DFT results

tetragonal Sr$_4$Fe$_6$PoO$_{12}$Te (space group I4mm)
functional: HSE
calculated band gap: 2.16 eV

trigonal MnInGaAlO$_6$ (space group P3m1)
functional: HSE
calculated least direct gap: 2.18 eV
density: 5.73 g/cm³
energy above competing phases: 98 meV/atom

monoclinic ThC (100) (space group C2/m)
functional: r²SCAN
surface energy: 0.22 J/m2

tetragonal Be$_{15}$SiB$_2$C$_6$ (space group P$\bar{4}$m2)
functional: G0W0 with the Wannier-Mott model (from r²SCAN)
remark: with the binding by the Wannier-Mott model
energy of the lowest direct exciton by G0W0 and the Bethe-Salpeter equation: 1.32 eV

MgSc3GeN5 (space group Cmc21)
functional: r²SCAN
density: 4.41 g/cm³
cohesive energy: 5.69 eV/atom

orthorhombic YRhSb (100) (space group Pnma)
functional: r²SCAN
work function: 2.52 eV

trigonal BeNiHfS$_4$ (space group P3m1)
functional: r²SCAN+rVV10
energy of formation: -1.24 eV/atom

Mo4RhB4 (space group Pmmm)
functional: r²SCAN
volume: 11.3 Å³/atom

NaCdAs (space group P4/nmm)
functional: r²SCAN
shear modulus: 19 GPa
Young's modulus: 49 GPa

triclinic Ni$_2$MnGeO$_6$ (space group P$\bar{1}$)
functional: r²SCAN+U
energy of formation: -1.66 eV/atom

monoclinic VN$_2$O$_7$ (space group P2$_1$/c), spin polarization neglected
functional: r²SCAN+U+rVV10
density: 2.45 g/cm³

monoclinic Ba$_2$NiPdO$_5$ (space group P2$_1$/c)
functional: r²SCAN+U
calculated band gap: 1.34 eV

rhombohedral HoOCl (space group R$\bar{3}$m)
functional: r²SCAN+rVV10
shear modulus: 24 GPa
Young's modulus: 60 GPa

monoclinic CoSn$_2$O$_6$ (space group P2$_1$)
functional: r²SCAN+U+rVV10
calculated band gap: 0.72 eV

monoclinic In$_2$AlN$_2$ (space group P2$_1$/c)
functional: r²SCAN
energy of formation: -0.64 eV/atom

clinoenstatite (MgSiO3) (space group P21/c)
functional: r²SCAN+rVV10
bulk modulus: 126 GPa
observed: bulk modulus 111.1 GPa (single crystal, single-crystal X-ray diffraction under pressure)

orthorhombic TcClF$_3$ (space group Cmm2)
functional: r²SCAN+rVV10
largest atomic moment: 1.61 μB
magnetisation: 0.00 T
lead of parallel spins over the best other order: -53 meV per magnetic atom

monoclinic Ir$_3$BSb (space group P2$_1$/m)
functional: r²SCAN+rVV10
energy of formation: -0.06 eV/atom

BiMg2Se3F (space group P-1)
functional: r²SCAN+rVV10
calculated band gap: 1.41 eV

monoclinic B (space group C2/m), spin polarization neglected
functional: r²SCAN
bulk modulus: 213 GPa
observed: B (phase not stated): bulk modulus 178 GPa

cubic Ni$_2$RhIn (110) (space group F$\bar{4}$3m)
functional: r²SCAN
surface energy: 1.50 J/m2

monoclinic YSnVS$_5$ (space group C2/m)
functional: r²SCAN+rVV10
calculated least direct gap: 0.66 eV

rhombohedral GaSn$_2$Sb (space group R$\bar{3}$m)
functional: r²SCAN+rVV10
volume: 25.4 Å³/atom

YWO4 (space group P2/c)
functional: r²SCAN+U
volume: 12.2 Å³/atom